DFT results

* ZB InP: PET-OMat-S (machine-learned potential) V/N 26 Å3/atom; vs experiment: volume = 25.27 Å³/atom (diffraction)